InGaN2 [P-4m2, tetragonal], Vac_Ga^{0}, -0.5% biaxial strain in the (001) plane of the ordered structure, 32-atom supercell
functional: PBEsol0
remark: doubtful
computed width of the largest electronic gap close to EF: 1.322 eV
observed: In0.5Ga0.5N (alloy, wurtzite, P63mc): band gap = 1.75 eV (film, 295 K, optical absorption)

α-Al2O3 [R-3c]
functional: LAK
computed width of the largest electronic gap close to EF: 7.346 eV
computed gap between the highest occupied and lowest unoccupied levels: 7.346 eV
observed: band gap = 8.8 eV (α (sapphire))

Mg2AlInP2O10 [P21, monoclinic], Vac_O^{0} (site 5 of 10), 32 atoms/cell
functional: HSE06@PBE
computed width of the largest electronic gap close to EF: 4.869 eV
computed gap between the highest occupied and lowest unoccupied levels: 4.869 eV

BN [Fmm2], neutral N vacancy, 24-atom cell
functional: HSE06 hybrid DFT
remark: doubtful: the moment doesn't fit the electron count, so bands are partly filled on this k-mesh
computed width of the largest electronic gap close to EF: 3.025 eV
computed gap between the highest occupied and lowest unoccupied levels: 0.000 eV
net spin magnetisation per cell: 0.750 μB
largest on-site spin moment: 0.075 μB
observed: undoped BN (hexagonal, P63/mmc): band gap = 6.4 eV (approximate)

MnSe [R-3m], neutral Se vacancy, 28-atom cell
functional: TPSS
computed width of the largest electronic gap close to EF: 0.707 eV
computed gap between the highest occupied and lowest unoccupied levels: 0.707 eV
observed: undoped MnSe (NaCl type, Fm-3m): band gap = 2.5 eV

Ga2SeS [P-6m2, hexagonal], P_S, P doping level: 12.5%
functional: HSE06 hybrid DFT
computed width of the largest electronic gap close to EF: 1.503 eV
computed gap between the highest occupied and lowest unoccupied levels: 0.000 eV

SrCaTi2O6 [I-42m, tetragonal], Cl_O (site 2 of 2), Cl doping level: 16.7%
functional: vdW-DF-cx
computed width of the largest electronic gap close to EF: 2.402 eV
computed gap between the highest occupied and lowest unoccupied levels: 0.000 eV

Cd5BeS3Se3 [P3m1, trigonal], P_S (site 1 of 3), 1 of 12 replaced
functional: r2SCAN meta-GGA
remark: doubtful: the moment doesn't fit the electron count, so bands are partly filled on this k-mesh
computed width of the largest electronic gap close to EF: 1.111 eV
computed gap between the highest occupied and lowest unoccupied levels: 0.000 eV

KAgBr2 [P-3m1], neutral Ag vacancy, 36-atom cell
functional: TPSS
computed width of the largest electronic gap close to EF: 2.703 eV
computed gap between the highest occupied and lowest unoccupied levels: 0.000 eV

WMoSe4 [P-6m2, hexagonal], Vac_Se^{0} (next to 3 Mo), 24 atoms/cell
functional: HSE06@PBE
computed width of the largest electronic gap close to EF: 0.772 eV
computed gap between the highest occupied and lowest unoccupied levels: 0.772 eV
observed: Mo0.5W0.5Se2 (monolayer, P63/mmc): optical gap = 1.65 eV (monolayer, 12 K, photoluminescence)

ScAlO3 perovskite [Pnma], As substituting for O (site 1 of 2), 8.33% As
functional: DFT (PBEsol)
computed width of the largest electronic gap close to EF: 1.036 eV
computed gap between the highest occupied and lowest unoccupied levels: 0.000 eV

WMo3Se4Te4 [Imm2, orthorhombic]
functional: PBE0@PBE
computed width of the largest electronic gap close to EF: 1.768 eV
computed gap between the highest occupied and lowest unoccupied levels: 1.768 eV

Ge2S3Se, As_Se in a sheet, 1 of 6 replaced
functional: PW91
computed width of the largest electronic gap close to EF: 0.242 eV
computed gap between the highest occupied and lowest unoccupied levels: 0.000 eV

SnSiC2 [P-4m2, tetragonal]
functional: rSCAN
computed width of the largest electronic gap close to EF: 1.432 eV
computed gap between the highest occupied and lowest unoccupied levels: 1.432 eV

Ge3Si3N8 [P-6, hexagonal], C_N (next to 3 Si), C doping level: 12.5%
functional: r2SCAN meta-GGA
remark: doubtful
computed width of the largest electronic gap close to EF: 1.405 eV

Na14Mn2O9 [P-3, trigonal]
functional: HSE03
remark: doubtful
computed width of the largest electronic gap close to EF: 1.508 eV

WSeTe [P-6m2], under -0.5% of biaxial strain in the (0001) plane
functional: optB88-vdW
computed width of the largest electronic gap close to EF: 0.576 eV
computed gap between the highest occupied and lowest unoccupied levels: 0.576 eV

InGaS3 [P1], Sn substituting for In (4-fold site), 1 in 6
functional: DFT (PBE)
computed width of the largest electronic gap close to EF: 0.616 eV
computed gap between the highest occupied and lowest unoccupied levels: 0.000 eV
observed: undoped InGaS3 (P61): band gap = 2.73 eV (imaging spectroscopic ellipsometry)

3C-SiC [F-43m]
functional: HSE06@PBE
computed width of the largest electronic gap close to EF: 2.283 eV
computed gap between the highest occupied and lowest unoccupied levels: 2.283 eV
observed: band gap = 2.3 eV (β (cubic, 3C))

W2Mo2S3Se5 [P3m1, trigonal]
functional: DFT-LDA
computed width of the largest electronic gap close to EF: 0.617 eV
computed gap between the highest occupied and lowest unoccupied levels: 0.617 eV

SnSi5C6 [P3m1, trigonal]
functional: PBE+D3(BJ)
computed width of the largest electronic gap close to EF: 0.780 eV
computed gap between the highest occupied and lowest unoccupied levels: 0.780 eV

ScGaN2 [Pmmn, orthorhombic], N_Ga^{0}, 32 atoms/cell
functional: r2SCAN meta-GGA
computed width of the largest electronic gap close to EF: 0.833 eV
computed gap between the highest occupied and lowest unoccupied levels: 0.833 eV

CrMn2O6, Fe_Cr in a sheet, 1 of 4 replaced
functional: DFT (PBEsol)
remark: doubtful: the moment doesn't fit the electron count, so bands are partly filled on this k-mesh
computed width of the largest electronic gap close to EF: 0.567 eV
computed gap between the highest occupied and lowest unoccupied levels: 0.000 eV

In3AlGa2S3Se3, 2D form
functional: DFT (PBE)
computed width of the largest electronic gap close to EF: 1.417 eV
computed gap between the highest occupied and lowest unoccupied levels: 1.417 eV